Simulation summary

WC run on iron palladium (space group #166), under biaxial strain of -3% in the (10-10) plane finished: net magnetization = 1.61 μ_B/atom [expt.: unstrained FePd (disordered fcc, Fm-3m): saturation moment per atom 1.5 μB (298 K, atomically disordered)]
r²SCAN run on CaCrF4 (space group I4/mcm), spins ferromagnetic finished: net magnetization = 0.67 μ_B/atom
GGA-PBEsol run on BaCo2Bi2O (space group P4/mmm), -1.5% biaxial strain in the (001) plane finished: net magnetization = 0.52 μ_B/atom
LDA run on Nb3TiO8 (space group #12) (remark: doubtful) finished: net magnetization = 0.00 μ_B/atom
HSE run on MoZrTaS6, two-dimensional (2D) nanosheet finished: net magnetization = 0.33 μ_B/atom
GGA-PBEsol run on MnP-type iron monophosphide (space group #62), under biaxial strain of -1% in the (001) plane (remark: not the ground state) finished: net magnetization = 0.17 μ_B/atom
PBE+U run on potassium tetrafluorocuprate(II) (space group #14) finished: net magnetization = 0.14 μ_B/atom
LDA run on Cs2LiOs2O6 (space group #148) finished: net magnetization = 0.03 μ_B/atom
r²SCAN+rVV10 run on MnFe3Pt2Co2 (space group #47) finished: net magnetization = 2.18 μ_B/atom
PBE+U run on Rb2InFeF6 (space group Fm-3m) finished: net magnetization = 0.00 μ_B/atom
GGA-PBE run on LaCo3Ga2 (space group #191) finished: net magnetization = 0.14 μ_B/atom
AM05 run on Heusler MnCo2Si finished: net magnetization = 1.25 μ_B/atom [expt.: saturation moment per atom 1.225 μB]
HSE03 run on Co3Cu3Cd2N2 (space group #115), under biaxial strain of +2.4% in the (001) plane finished: net magnetization = 0.47 μ_B/atom
GGA-PBEsol run on Fe3Co8Pd (space group #10), ε_biax = +2% in the (010) plane, all other strains zero finished: net magnetization = 1.76 μ_B/atom
r²SCAN run on MnSb2VO6 (space group C2/c) finished: net magnetization = 0.60 μ_B/atom
PBE+U run on NaCoZrF7 (space group #63) finished: net magnetization = 0.30 μ_B/atom
r²SCAN run on ZrCrN2 (space group #123) finished: net magnetization = 0.77 μ_B/atom
LDA run on CrPtS4 (space group #10), under biaxial strain of +3% in the (100) plane finished: net magnetization = 0.41 μ_B/atom
GGA-PBEsol run on Co2PtAl4 (space group #8) finished: net magnetization = 0.05 μ_B/atom
GGA-PBEsol run on AlBiFe2O6 (space group #146) finished: net magnetization = 0.00 μ_B/atom
GGA-PBE run on FeCo2Mn (space group Pmmm), on the lattice of FeCo2Pt finished: net magnetization = 2.20 μ_B/atom
GGA-PBE run on MnNiAl (space group #194) finished: net magnetization = 1.08 μ_B/atom
LDA+U run on La2FeAlO6 (space group R-3) (remark: not the ground state) finished: net magnetization = 0.50 μ_B/atom
rev-vdW-DF2 run on ReNbTe4 (space group #156) finished: net magnetization = 0.14 μ_B/atom
RPBE run on Y2FeAlO6 (space group #123), at 12 gigapascals finished: net magnetization = 0.21 μ_B/atom
r²SCAN run on Fe3Ni (space group #225) finished: net magnetization = 2.30 μ_B/atom
r²SCAN run on MgNiMn3O8 (space group #166) finished: net magnetization = 0.00 μ_B/atom
r²SCAN run on HfVO4 (space group Pmc21), +1% uniaxial strain along [001] finished: net magnetization = 0.17 μ_B/atom
GGA-PBE run on TaVO4 (space group Cmmm) finished: net magnetization = 0.33 μ_B/atom
PBE0 run on NiPS3 (space group C2/m) finished: net magnetization = 0.00 μ_B/atom
WC run on Mn2Co2N (space group #123) finished: net magnetization = 1.17 μ_B/atom
LDA+U run on MnPbF6 (space group #123), at the lattice parameters of HgPbF6 finished: net magnetization = 0.47 μ_B/atom